{"formula": "RbScS2", "sg": "P6_3/mmc, #194", "xc": "GGA-PBEsol", "volume [Å³/atom]": 23.4, "experimental value": "RbScS2 (R-3m): volume 23.98 Å³/atom (293 K, diffraction)"}
{"formula": "VSbO5", "sg": "P4/nmm, #129", "xc": "PBEsol+U+D3(BJ)-ATM", "remark": "doubtful: it relaxed to a cell whose proportions differ from the given one's by over 8%", "volume [Å³/atom]": 12.9}
{"formula": "In2GaAlSe4", "sg": "C2, #5", "xc": "GGA-PBEsol", "volume [Å³/atom]": 26.8}
{"formula": "TiWN", "sg": "P31m", "xc": "r2SCAN+rVV10", "volume [Å³/atom]": 12.0}
{"formula": "Fe2P-type Pd2Ge", "case": "-2% (0001) biaxial strain", "xc": "r²SCAN", "volume [Å³/atom]": 14.9}
{"formula": "Ta2WB2", "sg": "P4/mbm, #127", "xc": "GGA-PBEsol", "volume [Å³/atom]": 12.0}
{"formula": "orthorhombic platinum monosilicide", "sg": "Pnma, #62", "xc": "DFT-LDA", "volume [Å³/atom]": 14.6, "experimental value": "volume 14.95 Å³/atom (diffraction)"}
{"formula": "ordered Mg0.5Cd0.5O", "sg": "R-3m, #166", "case": "+2.4% (0001) biaxial strain", "xc": "PET-OMAD-S (machine-learned potential)", "volume [Å³/atom]": 11.5}
{"formula": "Mg2SiO4", "sg": "P-3m1", "xc": "GGA-PBEsol", "volume [Å³/atom]": 10.5, "experimental value": "Mg2SiO4 (Pnma): volume 10.37 Å³/atom (295 K, diffraction)"}
{"formula": "ordered Ge0.4375Si0.5625", "sg": "P3m1, #156", "xc": "PET-OMat-S (machine-learned potential)", "volume [Å³/atom]": 21.8}
{"formula": "Al2Ga2P3As", "sg": "P3m1, #156", "xc": "MACE-MPA-0 (machine-learned potential)", "volume [Å³/atom]": 21.5}
{"formula": "Au2In3Sn", "sg": "P-4m2", "xc": "r2SCAN+SOC", "volume [Å³/atom]": 23.8}
{"formula": "AlGeSb", "sg": "P-3m1, #164", "xc": "r²SCAN", "volume [Å³/atom]": 27.8}
{"formula": "Hf3Ta5V4", "sg": "I4mm", "xc": "PET-OMat-S (machine-learned potential)", "volume [Å³/atom]": 17.8}
{"formula": "Ge2BiSbSe5", "sg": "Cm", "xc": "GGA-PBEsol", "volume [Å³/atom]": 25.8}
{"formula": "PtAu2Zn3", "sg": "P4/mmm, #123", "xc": "optPBE-vdW", "volume [Å³/atom]": 15.9}
{"formula": "NaSbF6", "sg": "R-3", "xc": "PBEsol+D3(BJ)", "volume [Å³/atom]": 14.4, "experimental value": "NaSbF6 (Fm-3m): volume 17.13 Å³/atom (diffraction)"}
{"formula": "Ag2Hf2NbPO10", "sg": "C2, #5", "xc": "TM", "volume [Å³/atom]": 13.6}
{"formula": "GaAlSb2S6", "sg": "R3m", "xc": "rVV10", "volume [Å³/atom]": 22.2}
{"formula": "CsAgAlF6", "sg": "C2, #5", "xc": "SevenNet-0 (machine-learned potential)", "remark": "doubtful", "volume [Å³/atom]": 19.2, "experimental value": "CsAgAlF6 (Pnma): volume 15.37 Å³/atom (diffraction)"}
{"formula": "Ta5Zn", "sg": "P-62m", "xc": "GGA-PBEsol", "volume [Å³/atom]": 17.4}
{"formula": "Mg3ZnO4", "sg": "P-6m2", "case": "+3% uniaxial strain along [11-20]", "xc": "PET-OMAD-S (machine-learned potential)", "volume [Å³/atom]": 11.2}
{"formula": "InGa2Al3As6", "sg": "P3m1", "case": "+3% biaxial strain in the (0001) plane", "xc": "r2SCAN+D3(BJ)-ATM", "volume [Å³/atom]": 24.6}
{"formula": "Al4AsS3", "sg": "I4/mmm, #139", "case": "+1.2% [001] uniaxial strain", "xc": "CHGNet 0.3.0 (machine-learned potential)", "volume [Å³/atom]": 18.8}
{"formula": "Hf2Zr2CN3", "sg": "P3m1, #156", "xc": "optB88-vdW", "volume [Å³/atom]": 12.1}
{"formula": "ordered PtSe1.5Te0.5", "sg": "P3m1, #156", "case": "+2% [1-100] uniaxial strain", "xc": "optPBE-vdW", "volume [Å³/atom]": 23.0}
{"formula": "NiIr2", "sg": "P-3m1", "xc": "optB88-vdW", "volume [Å³/atom]": 13.6}
{"formula": "mercury difluoride", "sg": "Pnma, #62", "xc": "HSE", "volume [Å³/atom]": 13.9, "experimental value": "HgF2 (Fm-3m): volume 14.17 Å³/atom (diffraction)"}
{"formula": "Ag2CuSbTe4", "sg": "I-42m, #121", "xc": "PET-OMAD-S (machine-learned potential)", "volume [Å³/atom]": 30.5}
{"formula": "carborundum", "sg": "Imm2, #44", "xc": "GGA-PBEsol", "volume [Å³/atom]": 10.8, "experimental value": "SiC (R3m): volume 10.36 Å³/atom (diffraction)"}
{"formula": "Cs3KAu2AsP", "sg": "Pm, #6", "case": "+2% (001) biaxial strain", "xc": "GGA-PBEsol", "volume [Å³/atom]": 33.4}
{"formula": "PdIn", "sg": "P6/mmm, #191", "xc": "GGA-PBEsol", "volume [Å³/atom]": 19.9}